DFT results

Calculations on strontium digallide in P6/mmm with DFT-PBEsol yield an ab-plane electron-phonon resistivity at 300 K of 24.84 micro-ohm cm, a phonon contribution to the c-axis resistivity at 300 K of 56.98 micro-ohm cm, a dimensionless electron–phonon coupling λel-ph of 0.380 and an electronic mean free path at T = 300 K of 6.930 nm.
Calculations on MAX-phase CGaTi₂ with DFT-r2SCAN yield an ab-plane electron-phonon resistivity at 300 K of 10.56 micro-ohm cm, a phonon contribution to the c-axis resistivity at 300 K of 47.68 micro-ohm cm, a dimensionless electron–phonon coupling λel-ph of 0.184 and an electronic mean free path at T = 300 K of 12.07 nm.
With DFT-r2SCAN, we obtain for the titanium aluminum nitride Ti₂AlN in P6₃/mmc an ab-plane electron-phonon resistivity at 300 K of 16.14 micro-ohm cm, a phonon contribution to the c-axis resistivity at 300 K of 24.26 micro-ohm cm, a dimensionless electron–phonon coupling λel-ph of 0.282 and an electronic mean free path at T = 300 K of 8.204 nm. When Ti2AlN (P63/mmc) is measured, the resistivity is 25 μΩ cm (MAX phase, 300 K, residual resistivity ratio 8.5) and the resistivity is 25 μΩ cm (ceramic).
Calculations on NiAs-type TiAs in P63/mmc with DFT-PBEsol yield an ab-plane electron-phonon resistivity at 300 K of 51.70 micro-ohm cm, a phonon contribution to the c-axis resistivity at 300 K of 26.11 micro-ohm cm, a dimensionless electron–phonon coupling λel-ph of 0.353 and an electronic mean free path at T = 300 K of 3.536 nm.
With DFT-r2SCAN, we obtain for Ta2NbCN2 in P3m1 an ab-plane electron-phonon resistivity at 300 K of 15.16 micro-ohm cm, a phonon contribution to the c-axis resistivity at 300 K of 175.6 micro-ohm cm, a dimensionless electron–phonon coupling λel-ph of 0.306 and an electronic mean free path at T = 300 K of 6.668 nm.
Calculations on MAX-phase niobium gallium carbide with DFT-PBEsol yield an ab-plane electron-phonon resistivity at 300 K of 16.91 micro-ohm cm, a phonon contribution to the c-axis resistivity at 300 K of 42.63 micro-ohm cm, a dimensionless electron–phonon coupling λel-ph of 0.389 and an electronic mean free path at T = 300 K of 6.745 nm.
Calculations on ε-TiH2 in I4/mmm with DFT-r2SCAN yield an ab-plane electron-phonon resistivity at 300 K of 22.85 micro-ohm cm, a phonon contribution to the c-axis resistivity at 300 K of 21.02 micro-ohm cm, a dimensionless electron–phonon coupling λel-ph of 0.241 and an electronic mean free path at T = 300 K of 7.909 nm. In experiments on TiH2 (Fm-3m), the resistivity is 71 μΩ cm (polycrystal, 298 K, AC impedance at 10 Hz).
Calculations on Pt2Si in I4/mmm (at 4 GPa) with DFT-PBEsol yield an ab-plane electron-phonon resistivity at 300 K of 4.496 micro-ohm cm, a phonon contribution to the c-axis resistivity at 300 K of 3.352 micro-ohm cm, a dimensionless electron–phonon coupling λel-ph of 0.263 and an electronic mean free path at T = 300 K of 37.73 nm. In the lab, Pt2Si (I4/mmm) shows a resistivity of 35.2 μΩ cm (film, 295 K, four-point probe).
With DFT-PBEsol, we obtain for fluorite-type LaH2 in Fm-3m (-1% biaxial strain in the (001) plane) an ab-plane electron-phonon resistivity at 300 K of 15.70 micro-ohm cm, a phonon contribution to the c-axis resistivity at 300 K of 16.86 micro-ohm cm, a dimensionless electron–phonon coupling λel-ph of 0.197 and an electronic mean free path at T = 300 K of 10.59 nm. Experiment gives unstrained LaH2 (Fm-3m) a resistivity of 30 μΩ cm (295 K).
Calculations on Ag₂Au intermetallic in R3̄m with DFT-PBEsol yield an ab-plane electron-phonon resistivity at 300 K of 2.202 micro-ohm cm, a phonon contribution to the c-axis resistivity at 300 K of 2.854 micro-ohm cm, a dimensionless electron–phonon coupling λel-ph of 0.155 and an electronic mean free path at T = 300 K of 39.40 nm.
Calculations on RhCuAl₂ intermetallic in P3m1 (on the lattice of AgCuAl2) with DFT-PBEsol yield an ab-plane electron-phonon resistivity at 300 K of 16.44 micro-ohm cm, a phonon contribution to the c-axis resistivity at 300 K of 15.78 micro-ohm cm, a dimensionless electron–phonon coupling λel-ph of 0.591 and an electronic mean free path at T = 300 K of 6.493 nm.
With DFT-r2SCAN, we obtain for CaIn₂ intermetallic in P6₃/mmc (remark: doubtful) an ab-plane electron-phonon resistivity at 300 K of 25.74 micro-ohm cm, a phonon contribution to the c-axis resistivity at 300 K of 56.47 micro-ohm cm, a dimensionless electron–phonon coupling λel-ph of 0.105 and an electronic mean free path at T = 300 K of 30.39 nm.
Calculations on Ni2Ga3 in P-3m1 with DFT-PBEsol yield an ab-plane electron-phonon resistivity at 300 K of 6.405 micro-ohm cm, a phonon contribution to the c-axis resistivity at 300 K of 9.241 micro-ohm cm, a dimensionless electron–phonon coupling λel-ph of 0.177 and an electronic mean free path at T = 300 K of 19.38 nm.
With DFT-r2SCAN, we obtain for the vanadium niobium nitride VNbN₂ in P6̄m2 an ab-plane electron-phonon resistivity at 300 K of 22.62 micro-ohm cm, a phonon contribution to the c-axis resistivity at 300 K of 21.30 micro-ohm cm, a dimensionless electron–phonon coupling λel-ph of 0.203 and an electronic mean free path at T = 300 K of 11.61 nm.
Calculations on CNTi₂ in R3̄m with DFT-PBEsol yield an ab-plane electron-phonon resistivity at 300 K of 11.95 micro-ohm cm, a phonon contribution to the c-axis resistivity at 300 K of 12.27 micro-ohm cm, a dimensionless electron–phonon coupling λel-ph of 0.441 and an electronic mean free path at T = 300 K of 7.492 nm.
Calculations on the titanium niobium boride TiNbB in P3m1 (on the lattice of TiNbC) with DFT-r2SCAN yield an ab-plane electron-phonon resistivity at 300 K of 25.29 micro-ohm cm, a phonon contribution to the c-axis resistivity at 300 K of 91.90 micro-ohm cm, a dimensionless electron–phonon coupling λel-ph of 0.362 and an electronic mean free path at T = 300 K of 4.144 nm.